DFT results

crystal & space group & case & functional & remark & result & expt. \\
\hline
ordered Cs0.5K0.5SbS0.5Se1.5 & P1, triclinic & -1.5% biaxial strain parallel to (001) & DFT (r2SCAN) & without LO-TO splitting & highest-frequency Γ mode without LO–TO splitting 322 cm^-1 & - \\
Si5GeSn4 & R3m & - & MACE-MPA-0 (machine-learned potential) & - & Hill shear modulus 23.64 GPa; aggregate Young's modulus Y (VRH) 63.39 GPa; single-crystal elastic constant C11 98.67 GPa; single-crystal elastic constant C12 50.49 GPa; single-crystal elastic constant C13 45.59 GPa; single-crystal elastic constant C33 116.5 GPa & - \\
Pt2YMg2 & I4/mmm, tetragonal & - & MACE-MPA-0 (machine-learned potential) & - & formation energy -0.89 eV/atom & - \\
cubic perovskite CsMgCl3 & Pm-3m & at 4 GPa & HSE06+BSE & - & n(589 nm) with excitonic effects 1.885 & - \\
CrWTiC3 & P3m1, trigonal & - & hybrid DFT (HSE06) & - & minimum optical phonon frequency ω_min at the Γ point (imaginary modes negative) 61.14 cm^-1 & - \\
ordered Mg0.25Hg0.25Zn0.5S & R3m, rhombohedral & -1.2% biaxial strain parallel to (0001) & DD-RSH-CAM & - & calculated lowest direct band-gap energy E_dir 2.459 eV & - \\
PdMo2Hf3 & P4/mmm, tetragonal & - & DFT (r2SCAN) & - & volumetric mass density 12.73 g/cm^3; mean nearest-neighbor separation 2.844 angstrom; a-axis length 3.329 angstrom; length of lattice vector c 9.811 angstrom; Hf-site bond length averaged over the 14 nearest neighbours 3.056 angstrom & - \\
VZrHf2N2 & Pm, monoclinic & at the lattice parameters of Hf2TiVN2 & DFT (PBEsol) & - & average DOS within approximately ±0.2 eV of the Fermi level 0.430 states/eV per atom; direction-averaged ωp 3.108 eV; product of resistivity and electron mean free path, averaged over directions 18.90 10⁻¹⁶ Ω m² & - \\
Sr4Zr3PbO12 & Im-3m & - & r2SCANh & - & calculated lowest direct band-gap energy E_dir 4.269 eV & - \\
Li2BaTe2 & I4/mmm & - & hybrid DFT (HSE06) & - & formation energy -1.48 eV/atom & - \\
Pd2CoRhAs2 & P-4m2, tetragonal & - & PET-OMat-S (machine-learned potential) & - & mean atomic volume 15.0 Å3/atom & - \\
ordered Ge2.5Si0.5N4 & F-43m, cubic & - & DFT (LDA) & doubtful: it includes the strain energy of another functional's geometry & formation energy -0.47 eV/atom & - \\
AlB2-type MnB2 & - & - & DFT (LDA) & - & formation energy -0.30 eV/atom & formation enthalpy = -94.1 kJ/mol (hexagonal, 298.15 K) \\
CdK2FCl3 & Immm, orthorhombic & - & DFT (PBEsol) & - & bulk modulus B 28 GPa & - \\
NbTa2C3 & P4/nmm, tetragonal & - & r2SCAN+SOC & - & mean atomic volume 11.2 Å3/atom & - \\
SnZrS2Te2 & P3m1, trigonal & under uniaxial strain of +0.75% in the [11-20] direction & r2SCAN+D3(BJ) & without LO-TO splitting & highest-frequency Γ mode without LO–TO splitting 301 cm^-1 & - \\
WTiNa2N4 & I-4, tetragonal & - & DFT (r2SCAN) & - & calculated band-gap energy 2.83 eV & - \\
ε-TiO & - & - & DFT (PBEsol) & - & average DOS within approximately ±0.2 eV of the Fermi level 0.152 states/eV per atom & - \\
Sr4ZnCdBi4 & Cm & +2.4% biaxial strain in the (001) plane & PBE0 & - & strain-induced change in total energy 7.321 meV atom⁻¹; mean in-plane stress σ∥ (positive = tensile) 1.382 GPa & - \\
Hf2Pd3PtAu2 & C222 & - & DFT (r2SCAN) & - & average DOS within approximately ±0.4 eV of the Fermi level 0.282 states/eV per atom; highest Γ-point phonon frequency of the simulation cell 187.0 cm^-1; mixing enthalpy with respect to I4/mmm HfPd2Au and I4/mmm HfPt2Au -8.627 meV atom⁻¹ & - \\
TiSrN2 & P4/nmm, tetragonal & - & DFT (r2SCAN) & without LO-TO splitting & highest-frequency Γ mode without LO–TO splitting 827 cm^-1 & - \\
AlBN2 & Pc, monoclinic & under uniaxial strain of +1.5% in the [001] direction, other dimensions fixed & evGW@r2SCAN & - & calculated band-gap energy 4.48 eV & - \\
AlRuCl6 & R-3m, rhombohedral & - & r2SCAN+rVV10 & not the ground state & magnetic moment per atom 0.00 μB/atom & - \\
AuRbS & Cmcm, orthorhombic & - & PET-OMAD-S (machine-learned potential) & - & mean atomic volume 29.4 Å3/atom & volume = 29.63 Å³/atom (diffraction) \\
Ga3Sc4Si5 & Cm, monoclinic & - & DFT (PBEsol) & - & bulk modulus B 91 GPa & - \\
Ca2SiO4 & P21/m & - & DFT (r2SCAN) & - & calculated lowest direct band-gap energy E_dir 4.993 eV & - \\
RbIBrCl & R3m, rhombohedral & - & HISS & doubtful: it includes the strain energy of another functional's geometry & mixing enthalpy with respect to R-3m RbIBr2 and R-3m RbICl2 3.647 meV atom⁻¹ & - \\
FeCu2Ga4 & I4/mmm & - & DFT (r2SCAN) & - & mean atomic volume 13.8 Å3/atom & - \\
HfCo2Si2 & I4/mmm, tetragonal & +2% biaxial strain parallel to (110) & hybrid DFT (HSE06) & - & calculated band-gap energy 0.00 eV & - \\
NbRhBi & F-43m & - & DFT (PBEsol) & - & calculated band-gap energy 0.00 eV & - \\
Ba2Zn3 & P-3m1 & - & DFT (r2SCAN) & - & volumetric mass density 4.776 g/cm^3; mean nearest-neighbor separation 2.902 angstrom; a-axis length 4.372 angstrom; length of lattice vector c 9.890 angstrom; Ba-site bond length averaged over the 7 nearest neighbours 3.617 angstrom & - \\
MgCdO2 & R-3m & +1% biaxial strain in the (0001) plane & DFT (r2SCAN) & - & perpendicular strain ε⊥ along the (0001) normal -0.672 % & - \\